Computed values

SrPb4Se2S3 in Immm, No. 71
functional: LDA
computed smallest direct gap: 0.829 eV

La2PdZnAs2O2 in P-4m2, +0.8% biaxial strain in the (110) plane
functional: PBEsol+DMFT
largest lasting moment of a d shell in the paramagnet: 0.058 μB
largest instantaneous moment of a d shell: 0.768 μB
mass enhancement of the quasiparticles: 1.024

CuAgGeS2Te in P1, No. 1
functional: r²SCAN+D3(BJ)
volume: 22 Å³ per atom

perovskite LaScO3, -1.2% [010] uniaxial strain
functional: evGW0@r²SCAN
computed band gap: 7.1 eV
experiment: unstrained LaScO3 (Pnma): band gap = 6.0 eV (onset of optical conductivity)

lithium yttrium arsenide (Li3YAs2) in C2/m, No. 12
functional: HSE
computed band gap: 0.6 eV

intermetallic Nb6Mo5W in Imm2, No. 44
functional: GGA-PBEsol
longitudinal speed of sound in a polycrystal: 5.798 km/s
transverse speed of sound in a polycrystal: 2.862 km/s
elastic Debye temperature: 377.4 K

hafnium vanadium silicide (HfV2Si6) in C222, No. 21
functional: PBEsol+DMFT
largest lasting moment of a d shell in the paramagnet: 0.132 μB
largest instantaneous moment of a d shell: 1.837 μB
mass enhancement of the quasiparticles: 1.156

ordered Hf0.5Zr0.5H2 in P4/mmm, No. 123
functional: OFR2
density of states within about 0.4 eV of the Fermi level: 0.209 states/eV per atom
energy of mixing from ZrH2 and HfH2 in the I4/mmm structure: -1.240 meV/atom

Sc4GaN5 in I4/m
functional: HISS+SOC
volume: 11 Å³ per atom

KRbCdFCl3 in Imm2
functional: GGA-PBEsol
computed band gap: 3.4 eV

intermetallic Nb3Mo5 in C2, No. 5
functional: HSE
density of states within about 0.2 eV of the Fermi level: 0.400 states/eV per atom

intermetallic TaVMoRu in P4mm, No. 99
functional: HSEsol
remark: without LO-TO splitting
top optical phonon: 341 cm⁻¹

lead silicide (Pb3Si5) in I-42m, No. 121
functional: HSE12
remark: doubtful
computed band gap: 0.5 eV

Pb4SnS4Se in R-3m, No. 166, ε_biax = -1% in the (0001) plane
functional: PET-MAD-S 1.6 (machine-learned potential)
volume: 27 Å³ per atom

BaBiAsO6 in P312, No. 149
functional: r²SCAN+D3(BJ)
volume: 15 Å³ per atom

Zn6PbS6Se in R3m, No. 160, with the lattice vectors of Zn6HgS6Se
functional: GGA-PBEsol
remark: without LO-TO splitting
top optical phonon: 370 cm⁻¹

In2AlGa3As4Sb2 in Cm, No. 8
functional: r²SCAN
mean distance from Ga to its 4 nearest neighbours: 2.561 Å
mean distance from Al to its 4 nearest neighbours: 2.540 Å

silver titanium sulfide (Ag4TiS4) in I-42m, No. 121
functional: GGA-PBEsol
mean electron mass: 0.92 electron masses

Mg3Pb3Se5Te in P3m1, No. 156
functional: r²SCAN
volume: 33 Å³ per atom

niobium gallium fluoride (NbGaF6) in P312, No. 149, ε_biax = -0.8% in the (0001) plane
functional: GGA-PBEsol
remark: doubtful
volume: 18 Å³ per atom

Ga3Al3P4Bi2 in Pmm2
functional: r²SCAN
remark: doubtful
mean electron mass: 0.13 electron masses

In4NAs3 in Cm, No. 8
functional: r²SCAN
highest zone-centre vibration of the computed cell: 489.1 cm⁻¹

calcium yttrium scandium selenide (Ca4YScSe6) in C2/m, No. 12
functional: MACE-MPA-0 (machine-learned potential)
volume: 25 Å³ per atom

Na5PS in P4/mmm, No. 123
functional: SOGGA
energy of formation: -0.6 eV per atom

Cr3Co6InGa2 in Immm
functional: GGA-PBEsol
energy of formation: 0.0 eV per atom

Zn2GeO4 in I-42d, No. 122, with the lattice vectors of Zn2SiO4
functional: HSE
computed band gap: 4.1 eV
experiment: unstrained Zn2GeO4 (R-3): band gap = 4.68 eV

Ag4Pb2S2Te3Se in P1
functional: GGA-PBEsol
remark: without LO-TO splitting
top optical phonon: 243 cm⁻¹

rubidium manganese iodide (Rb2MnI4) in I4/mmm, No. 139, ε_biax = -2.25% in the (001) plane
functional: LDA
largest spin moment on one atom: 4.615 μB

intermetallic BaMg2In2 in I4/mmm, No. 139, with the lattice vectors of BaMg2Au2
functional: HSE12s
remark: without LO-TO splitting
top optical phonon: 262 cm⁻¹

LaAgCdSb2 in P3m1
functional: SevenNet-0 (machine-learned potential)
volume: 29 Å³ per atom

barium strontium platinum germanide (BaSrPt2Ge6) in Amm2, No. 38, -0.5% [001] uniaxial strain
functional: GGA-PBEsol
remark: without LO-TO splitting
top optical phonon: 239 cm⁻¹

C15b MgCu4Sn, ε_biax = +2% in the (001) plane
functional: r²SCAN+rVV10
volume: 14 Å³ per atom